{"compound": "Sc2GeSe", "space_group": "R-3m", "method": "the RPA on formation and cohesion (on r2SCAN's orbitals)", "RPA energy of formation ΔEf [eV atom⁻¹]": -1.36, "cohesive energy in the random-phase approximation [eV atom⁻¹]": 4.88}
{"compound": "CaPtO3", "space_group": "Cmcm", "method": "the RPA on formation and cohesion (on r2SCAN's orbitals)", "RPA energy of formation ΔEf [eV atom⁻¹]": -1.75, "cohesive energy in the random-phase approximation [eV atom⁻¹]": 4.65}
{"compound": "HfZr2N4", "space_group": "I-42d", "method": "the RPA on formation and cohesion (on r2SCAN's orbitals)", "remark": "from hcp Zr", "RPA energy of formation ΔEf [eV atom⁻¹]": -1.65}
{"compound": "rocksalt zirconium carbide", "observed": "formation enthalpy = -197 kJ/mol (cubic)", "method": "the RPA on formation and cohesion (on r2SCAN's orbitals)", "remark": "from hcp Zr", "RPA energy of formation ΔEf [eV atom⁻¹]": -1.00}
{"compound": "L21 Co2FeAl", "observed": "Co2FeAl (alloy, Pm-3m): formation enthalpy = -90 kJ/mol, or -0.2332 eV/atom (298 K, high-temperature direct synthesis calorimetry)", "method": "the RPA on formation and cohesion (on r2SCAN's orbitals)", "remark": "from ferromagnetic hcp Co", "RPA energy of formation ΔEf [eV atom⁻¹]": -0.298}
{"compound": "NaCl-type strontium oxide", "observed": "formation enthalpy = -592 kJ/mol (298 K, Kubaschewski thermochemical tables), cohesive energy = 239.8 kcal/mol, or 5.199 eV per atom (rock salt)", "method": "the RPA on formation and cohesion (on r2SCAN's orbitals)", "RPA energy of formation ΔEf [eV atom⁻¹]": -3.04, "cohesive energy in the random-phase approximation [eV atom⁻¹]": 5.03}
{"compound": "Co2WAl", "space_group": "Fm-3m", "method": "the RPA on formation and cohesion (on r2SCAN's orbitals)", "remark": "from ferromagnetic hcp Co", "RPA energy of formation ΔEf [eV atom⁻¹]": -0.07}
{"compound": "Pt3In2", "space_group": "P63/mmc", "method": "the RPA on formation and cohesion (on r2SCAN's orbitals)", "remark": "from fcc In", "RPA energy of formation ΔEf [eV atom⁻¹]": -0.553}
{"compound": "Fe5Co3", "space_group": "Im-3m", "method": "the RPA on formation and cohesion (on r2SCAN's orbitals)", "remark": "from ferromagnetic hcp Co", "RPA energy of formation ΔEf [eV atom⁻¹]": -0.14}
{"compound": "Zr3Se4", "space_group": "Cmmm", "method": "the RPA on formation and cohesion (on r2SCAN's orbitals)", "remark": "from hcp Zr", "RPA energy of formation ΔEf [eV atom⁻¹]": -1.46}
{"compound": "BaHg8", "space_group": "C2/m", "method": "the RPA on formation and cohesion (on r2SCAN's orbitals)", "RPA energy of formation ΔEf [eV atom⁻¹]": -0.201, "cohesive energy in the random-phase approximation [eV atom⁻¹]": 0.76}
{"compound": "LiCu3Si", "space_group": "R3m", "method": "the RPA on formation and cohesion (on r2SCAN's orbitals)", "RPA energy of formation ΔEf [eV atom⁻¹]": -0.109, "cohesive energy in the random-phase approximation [eV atom⁻¹]": 3.24}
{"compound": "La2Ni", "space_group": "Pnma", "method": "the RPA on formation and cohesion (on r2SCAN's orbitals)", "RPA energy of formation ΔEf [eV atom⁻¹]": -0.12}
{"compound": "GaTiN2", "space_group": "P4/mmm", "method": "the RPA on formation and cohesion (on r2SCAN's orbitals)", "remark": "from hcp Ti", "RPA energy of formation ΔEf [eV atom⁻¹]": -0.80}
{"compound": "LiBaN", "space_group": "P42/mmc", "method": "the RPA on formation and cohesion (on r2SCAN's orbitals)", "RPA energy of formation ΔEf [eV atom⁻¹]": -0.458, "cohesive energy in the random-phase approximation [eV atom⁻¹]": 3.12}
{"compound": "L21 Co2VAl", "method": "the RPA on formation and cohesion (on r2SCAN's orbitals)", "remark": "from ferromagnetic hcp Co", "RPA energy of formation ΔEf [eV atom⁻¹]": -0.363}
{"compound": "zinc-blende CdS", "space_group": "F-43m", "observed": "formation enthalpy = -148 kJ/mol (give or take 0.022, at 298 K, by oxide melt solution calorimetry); CdS (P63mc): cohesive energy = 538 kJ/mol (heats of formation)", "method": "the RPA on formation and cohesion (on r2SCAN's orbitals)", "RPA energy of formation ΔEf [eV atom⁻¹]": -0.78, "cohesive energy in the random-phase approximation [eV atom⁻¹]": 2.66}
{"compound": "KInO2", "space_group": "R-3m", "method": "the RPA on formation and cohesion (on r2SCAN's orbitals)", "remark": "from fcc In", "RPA energy of formation ΔEf [eV atom⁻¹]": -1.85}
{"compound": "barium hexafluorosilicate", "space_group": "R-3m", "observed": "formation enthalpy = -2894 kJ/mol (298 K)", "method": "the RPA on formation and cohesion (on r2SCAN's orbitals)", "RPA energy of formation ΔEf [eV atom⁻¹]": -3.78, "cohesive energy in the random-phase approximation [eV atom⁻¹]": 5.11}
{"compound": "LaAgTa2O7", "space_group": "I-4m2", "method": "the RPA on formation and cohesion (on r2SCAN's orbitals)", "RPA energy of formation ΔEf [eV atom⁻¹]": -2.82}
{"compound": "Sr2BeO3", "space_group": "C2/c", "method": "the RPA on formation and cohesion (on r2SCAN's orbitals)", "RPA energy of formation ΔEf [eV atom⁻¹]": -2.95, "cohesive energy in the random-phase approximation [eV atom⁻¹]": 5.22}
{"compound": "AgPtO2", "space_group": "P2/m", "method": "the RPA on formation and cohesion (on r2SCAN's orbitals)", "RPA energy of formation ΔEf [eV atom⁻¹]": -0.39, "cohesive energy in the random-phase approximation [eV atom⁻¹]": 3.70}
{"compound": "MgCu4Sn", "space_group": "F-43m", "method": "the RPA on formation and cohesion (on r2SCAN's orbitals)", "remark": "from white Sn", "RPA energy of formation ΔEf [eV atom⁻¹]": -0.174}
{"compound": "Th3AlC3", "space_group": "P4/mmm", "method": "the RPA on formation and cohesion (on r2SCAN's orbitals)", "RPA energy of formation ΔEf [eV atom⁻¹]": -0.43}